crystal & space group & system & functional & remark & result & measured \\
\hline
Al4AsSb3 & Amm2 & - & DFT (PBEsol) & - & electron effective mass 0.11 m_e & - \\
SiO2 & Fddd & +0.5% uniaxial strain along [100] & DFT (PBEsol) & - & computed bandgap energy 5.59 eV & unstrained SiO2 (amorphous): band gap = 8.9 eV (approximate) \\
MoO₃ & - & 2D form, uniaxial ΔL/L_0 = +0.5% along the in-plane direction orthogonal to a shortest lattice vector & DFT (PBE) & - & electron affinity (EA) 6.52 eV & - \\
Fe₂PtNi & Cmmm & - & EAM (force field) & - & lowest zone-center optical phonon frequency (negative if imaginary) 89.59 cm^-1 & - \\
ScInS2Se & P2/m & - & DFT (PBEsol) & - & lattice parameter a 3.848 Å; cell length b 3.664 Å; c-axis lattice parameter 8.124 Å; mass per unit volume 4.475 g/cm^3; average nearest-neighbor distance ⟨d_NN⟩ 2.559 Å; lattice parameter β (conventional cell) 101.1 degrees & - \\
Pt₂AlO₄ & Fd3̄m & cell parameters taken from Ni₂AlO₄ & DFT (PBE) & - & computed bandgap energy 0.00 eV & - \\
Li₂AgSn & Fm3̄m & - & RPBE & - & lowest zone-center optical phonon frequency (negative if imaginary) 80.71 cm^-1 & - \\
Na3AlF6 & Fm-3m & - & r2SCAN meta-GGA & doubtful & cell volume per atom 12.1 A^3/atom & Na3AlF6 (P21/c): volume = 11.75 Å³/atom (diffraction) \\
PdSeS & Pca2₁ & +1.5% biaxial strain parallel to (010) & rev-vdW-DF2 & - & longest S bond length in the first coordination shell 2.386 Å; (010) out-of-plane strain -3.929 % & - \\
HfSi₃O₈ & P3m1 & cell parameters taken from GeSi₃O₈ & r2SCAN meta-GGA & - & computed E_g (direct) 5.106 eV & - \\
As₃N₅ & Imm2 & +2.4% biaxial strain in (100), no Poisson relaxation & r2SCAN meta-GGA & - & harmonic average of the effective mass of holes over crystal directions 1.428 m_e; elastic strain energy 5.873 meV atom⁻¹; ⟨σ_∥⟩ (tension positive) 3.662 GPa & - \\
In₄Te₂SeS & P3m1 & -3% biaxial strain parallel to (0001) & PBE+D3(BJ) & - & harmonic average of the effective mass of holes over crystal directions 0.316 m_e; elastic strain energy 12.72 meV atom⁻¹; ⟨σ_∥⟩ (tension positive) -2.257 GPa & - \\